Within HSE06, HoNiSb (F-43m) (remark: 4f levels left out) is found to have a calculated least direct gap of 1.54 eV, a calculated band gap with spin-orbit coupling of 0.43 eV and a calculated least direct gap with spin-orbit coupling of 1.46 eV. When it is measured, the band gap is 0.15 eV (thermal activation gap).
TlBiO2 (C2/c) was studied in HSE06, where its calculated least direct gap equals 2.77 eV, its calculated band gap with spin-orbit coupling equals 1.70 eV and its calculated least direct gap with spin-orbit coupling equals 2.71 eV.
BaAg(CO<sub>3</sub>)<sub>2</sub> (C2/c, No. 15) was studied in HSE06, where its calculated least direct gap equals 1.58 eV.
KZn2AcF8 (I-4) was studied in HSE06, where its calculated least direct gap equals 7.59 eV, its calculated band gap with spin-orbit coupling equals 7.52 eV and its calculated least direct gap with spin-orbit coupling equals 7.52 eV.
Within HSE06, rutile MgF<sub>2</sub> is found to have a calculated least direct gap of 9.47 eV and a calculated band gap with spin-orbit coupling of 9.47 eV. In experiments on MgF2 (P42/mnm), the band gap is 12.0 eV and the optical gap is 11.8 eV (single crystal).
KSO<sub>3</sub>Cl (P-3m1, No. 164) was studied in HSE06, where its calculated least direct gap equals 6.00 eV and its calculated band gap with spin-orbit coupling equals 6.00 eV.
KNaGa2Cl8 (R-3) was studied in HSE06, where its calculated least direct gap equals 6.05 eV and its calculated band gap with spin-orbit coupling equals 6.02 eV.
PbSe$_{4}$Tm$_{2}$ (Pnma, orthorhombic) was studied in HSE06 (remark: 4f levels left out), where its calculated least direct gap equals 2.66 eV.
Tl<sub>2</sub>SrO<sub>4</sub> (Pnma, No. 62) was studied in r2SCAN, where its calculated least direct gap equals 0.47 eV and its calculated band gap with spin-orbit coupling equals 0.46 eV.
alpha-MgCl2 (R-3m) was studied in r²SCAN+rVV10, where its calculated least direct gap equals 6.35 eV. Experiment gives it a band gap of 7.5 eV (estimated from Cl K X-ray emission and absorption spectra).
La<sub>3</sub>NpO<sub>6</sub>Cl<sub>3</sub> (P6<sub>3</sub>/m, No. 176) was studied in HSE06, where its calculated least direct gap equals 3.19 eV.
Within HSE06, TiS<sub>2</sub> (I4/m, No. 87) is found to have a calculated least direct gap of 1.10 eV and a calculated band gap with spin-orbit coupling of 0.98 eV. In experiments on TiS2 (P-3m1), the band gap is 0.2 eV (approximate, degenerate semiconductor).
C<sub>7</sub>H<sub>9</sub>Cl<sub>3</sub>GaN (P-1, No. 2) was studied in HSE06, where its calculated least direct gap equals 4.78 eV and its calculated band gap with spin-orbit coupling equals 4.78 eV.
Within r2SCAN, K<sub>3</sub>CeNp<sub>2</sub>O<sub>9</sub> (Cm, No. 8) is found to have a calculated least direct gap of 0.73 eV and a calculated band gap with spin-orbit coupling of 0.47 eV.
Within HSE06, CaIn2O4 (Fd-3m) is found to have a calculated least direct gap of 3.56 eV and a calculated band gap with spin-orbit coupling of 3.56 eV. Experiment gives CaIn2O4 (orthorhombic, Pnma) a band gap of 3.88 eV (powder, diffuse reflectance).
K2GeTe3O12 (R-3m) was studied in r2SCAN, where its calculated least direct gap equals 1.87 eV and its calculated band gap with spin-orbit coupling equals 1.65 eV.
MnOCl (P21/m) was studied in HSE06, where its calculated least direct gap equals 2.28 eV.
Ag2GaAlS4 (I-4) was studied in HSE06, where its calculated least direct gap equals 2.71 eV and its calculated band gap with spin-orbit coupling equals 2.69 eV.
Within HSE06, YTaO<sub>4</sub> (Cmc2<sub>1</sub>, No. 36) is found to have a calculated least direct gap of 5.40 eV, a calculated band gap with spin-orbit coupling of 5.14 eV and a calculated least direct gap with spin-orbit coupling of 5.36 eV. As measured, YTaO4 (C2/c) has a band gap of 5.0 eV (transmittance). As measured, YTaO4 (phase not stated) has an optical gap of 5.2 eV (luminescence excitation spectrum).
Within HSE06, Ba<sub>2</sub>NiIrO<sub>6</sub> (Fm-3m, No. 225) is found to have a calculated least direct gap of 1.94 eV.
Within HSE06, PbLa3O6 (R-3) is found to have a calculated least direct gap of 3.09 eV, a calculated band gap with spin-orbit coupling of 2.93 eV and a calculated least direct gap with spin-orbit coupling of 3.10 eV.
Within HSE06, C10H14N8NiO2 (C2/m) is found to have a calculated least direct gap of 5.25 eV.
2H-BaCoO3 (P63/mmc) was studied in GW (G0W0@HSE06), where its calculated least direct gap equals 2.74 eV, its calculated band gap with spin-orbit coupling equals 2.66 eV, its distance between the two spins' valence tops equals 0.41 eV, its distance between the two spins' conduction bottoms equals 0.58 eV, its quasiparticle weight at valence top equals 0.73 and its quasiparticle weight at conduction bottom equals 0.71.
double perovskite Ba<sub>2</sub>YbNbO<sub>6</sub> was studied in HSE06, where its calculated least direct gap equals 4.51 eV.